First-principles data

compound, symmetry, method, result, experimental value
Cu1 La1 Pb1, P6₃mc, r2SCAN meta-GGA, density of states within about 0.2 eV of the Fermi level 0.200 states/eV per atom, -
Bi2 S1 Te2, C2/m, SevenNet-0+D3(BJ) (machine-learned potential), volume 30.6 Å³/atom, Bi2 S1 Te2 (R-3m): volume = 32.48 Å³/atom (diffraction)